Computed values

Q: What does MS1 give for tetragonal La<sub>3</sub>Au<sub>2</sub> (space group I4/mmm, #139)?
A: The volume is 28.1 Å³ per atom.

Task: estimate the PBEsol result for cubic Ba<sub>2</sub>ScMoO<sub>6</sub> (space group Fm-3m, #225).
Answer: formation energy -2.99 eV per atom

Q: What does PBEsol give for monoclinic Mn<sub>2</sub>Hf<sub>3</sub>Si<sub>4</sub> (space group C2/m, #12) (+2.25% biaxial strain parallel to (001))?
A: The density of states within about 0.2 eV of the Fermi level is 0.577 states/eV per atom, the energy relative to the unstrained cell is 15.89 meV/atom and the mean in-plane stress, positive in tension is 7.320 GPa.

Task: estimate the HSE12s result for hexagonal RbFeI<sub>3</sub> (space group P6<sub>3</sub>/mmc, #194) (↑↓↑↓ spin order).
Answer: net magnetic moment 0.00 μB per atom

Q: What does SevenNet-0 (machine-learned potential) give for triclinic HgBe<sub>2</sub>Zn<sub>2</sub>STe<sub>4</sub> (space group P1, #1)?
A: The lowest optical phonon at the zone centre (negative if imaginary) is 29.99 cm⁻¹.

Q: What does r2SCAN+rVV10 give for trigonal V<sub>2</sub>Sn<sub>3</sub>S<sub>6</sub>Se<sub>4</sub> (space group P3m1, #156)?
A: The lattice constant a is 3.600 Å, the lattice constant c is 29.89 Å, the density is 4.783 g/cm³ and the mean distance to the nearest neighbour is 2.532 Å.

Q: What does HSE06 give for tetragonal Cs<sub>3</sub>RbO<sub>2</sub> (space group P-4m2, #115)?
A: The computed band gap is 2.70 eV.

Task: estimate the PBEsol result for orthorhombic Pd<sub>2</sub>B (space group Pnnm, #58) (-1.6% [010] uniaxial strain).
Answer: volume 12.4 Å³ per atom
As measured, unstrained Pd2B (Pnnm) has a volume of 12.47 Å³/atom (diffraction).

Q: What does HSE06+D3(BJ) give for orthorhombic C<sub>6</sub>H<sub>13</sub>ClN<sub>2</sub> (space group Cmc2<sub>1</sub>, #36) (under 2 GPa)?
A: The computed band gap is 6.31 eV.

Task: estimate the PBEsol result for orthorhombic Fe<sub>4</sub>Co<sub>3</sub>Mn (space group Pmmm, #47) (remark: doubtful).
Answer: lowest optical phonon at the zone centre (negative if imaginary) 168.8 cm⁻¹

Task: estimate the PBEsol result for Gd2Co2B3C (space group P1).
Answer: computed band gap 0.00 eV

Task: estimate the r2SCAN result for TiRu3Al5 (space group Imm2).
Answer: density 5.364 g/cm³, mean distance to the nearest neighbour 2.509 Å, lattice constant a 4.192 Å, lattice constant b 12.24 Å, lattice constant c 5.866 Å and mean distance from the Ru site to its 8 nearest neighbours 2.535 Å

Q: What does BEEF-vdW give for trigonal SrRuCoO<sub>6</sub> (space group P-31m, #162)?
A: The net magnetic moment is 0.20 μB per atom.

Task: estimate the r2SCAN result for trigonal CaSrSc<sub>4</sub>O<sub>8</sub> (space group P-31m, #162).
Answer: mean electron effective mass 0.47 electron masses

Q: What does r2SCAN give for CoCu5Ni2 (space group I4/mmm)?
A: The net magnetic moment is 0.27 μB per atom.

Task: estimate the MS1 result for Co3SiGe2 (space group P-3m1).
Answer: computed band gap 0.00 eV

Task: estimate the MACE-MPA-0 (machine-learned potential) result for tetragonal La<sub>2</sub>AsBi (space group P4/mmm, #123).
Answer: shear modulus (Hill average) 35.11 GPa, Young's modulus (Hill average) 86.11 GPa, elastic constant C11 98.64 GPa, elastic constant C12 46.11 GPa, elastic constant C13 14.07 GPa and elastic constant C33 125.9 GPa

Q: What does r2SCAN give for Co2RuNi2Al5 (space group P4mm)?
A: The density of states within about 0.2 eV of the Fermi level is 0.367 states/eV per atom, the spin polarisation near the Fermi level is 22.75 % and the largest spin moment on one atom is 0.679 μB.

Task: estimate the HSE06 result for Cs2NaSbO4 (space group I-4).
Answer: computed band gap 4.50 eV

Q: What does MACE-MPA-0+D3(BJ) (machine-learned potential) give for GeH3BCl5NSi (space group P21/m) (remark: without LO-TO splitting)?
A: The highest zone-center phonon frequency is 2079 cm⁻¹.

Task: estimate the HSE06 result for trigonal MoGeO<sub>2</sub> (space group P3m1, #156).
Answer: density of states within about 0.2 eV of the Fermi level 0.262 states/eV per atom and mean Fermi velocity 6.894 10⁵ m/s

Task: estimate the mTASK result for tetragonal Mg<sub>2</sub>Hg<sub>2</sub>ZnTe<sub>5</sub> (space group I-4m2, #119).
Answer: mean electron effective mass 0.17 electron masses

Q: What does PBEsol+DMFT give for monoclinic Co<sub>5</sub>Pd<sub>2</sub> (space group C2/m, #12)?
A: The largest lasting moment of a d shell in the paramagnet is 1.256 μB, the largest instantaneous moment of a d shell is 1.764 μB and the mass enhancement of the quasiparticles is 3.409.

Q: What does SevenNet-l3i5 (machine-learned potential) give for La2TiZnSb2O2 (space group P-4m2)?
A: The elastic constant C44 is 17.41 GPa, the Poisson's ratio (Hill average) is 0.359, the longitudinal speed of sound in a polycrystal is 3.728 km/s, the transverse speed of sound in a polycrystal is 1.748 km/s and the elastic Debye temperature is 209.4 K.